{"compound": "GeSi3", "space_group": "P3m1", "method": "Tersoff (force field)", "remark": "without LO-TO splitting", "highest-frequency Γ mode without LO–TO splitting [cm-1]": 518, "experiment": "Si0.75Ge0.25 (diamond-type random alloy, Fd-3m): highest zone-centre phonon 502 cm⁻¹ (film, 300 K, Raman scattering)"}
{"compound": "t-tellurium", "method": "AM05", "remark": "without LO-TO splitting", "highest-frequency Γ mode without LO–TO splitting [cm-1]": 130, "experiment": "highest zone-centre phonon 141.2 cm⁻¹ (powder, Raman)"}
{"compound": "ordered SnS₀.₆Te₀.₄", "space_group": "R3̄m, no. 166", "method": "SevenNet-l3i5 (machine-learned potential)", "remark": "without LO-TO splitting", "highest-frequency Γ mode without LO–TO splitting [cm-1]": 209}
{"compound": "GaLaBaO₄", "space_group": "I4mm, no. 107", "system": "-1.5% axial strain in the [001] direction", "method": "PBE", "remark": "without LO-TO splitting", "highest-frequency Γ mode without LO–TO splitting [cm-1]": 539}
{"compound": "InTaO4", "space_group": "Cmmm", "system": "-1% biaxial strain in the (100) plane", "method": "PBE", "remark": "without LO-TO splitting", "highest-frequency Γ mode without LO–TO splitting [cm-1]": 781, "experiment": "unstrained InTaO4 (P2/c): highest zone-centre phonon 829 cm⁻¹ (powder, Raman scattering)"}
{"compound": "ZnNa₂GeO₄", "space_group": "Pmm2, no. 25", "method": "PBEsol", "remark": "without LO-TO splitting", "highest-frequency Γ mode without LO–TO splitting [cm-1]": 612}
{"compound": "CsCl-type lithium auride", "method": "PBE+SOC", "remark": "without LO-TO splitting", "highest-frequency Γ mode without LO–TO splitting [cm-1]": 334}
{"compound": "GeSc₂Te₄", "space_group": "I4̄m2, no. 119", "method": "MACE-MPA-0 (machine-learned potential)", "remark": "without LO-TO splitting", "highest-frequency Γ mode without LO–TO splitting [cm-1]": 186}
{"compound": "Na₂Mg₃P₂S", "space_group": "P4/mmm, no. 123", "method": "PET-OMAD-S (machine-learned potential)", "remark": "without LO-TO splitting", "highest-frequency Γ mode without LO–TO splitting [cm-1]": 405}
{"compound": "Ge₂Si", "space_group": "I4̄m2, no. 119", "system": "+1% biaxial strain parallel to (001)", "method": "MACE-MPA-0 (machine-learned potential)", "remark": "without LO-TO splitting", "highest-frequency Γ mode without LO–TO splitting [cm-1]": 329}
{"compound": "Pd₃Ti₃GeSi₂", "space_group": "P6̄2m, no. 189", "method": "PET-OMat-S (machine-learned potential)", "remark": "without LO-TO splitting", "highest-frequency Γ mode without LO–TO splitting [cm-1]": 369}
{"compound": "PtCdF₆", "space_group": "R3̄, no. 148", "system": "at the lattice parameters of ZnPtF₆", "method": "PBE", "remark": "without LO-TO splitting", "highest-frequency Γ mode without LO–TO splitting [cm-1]": 594}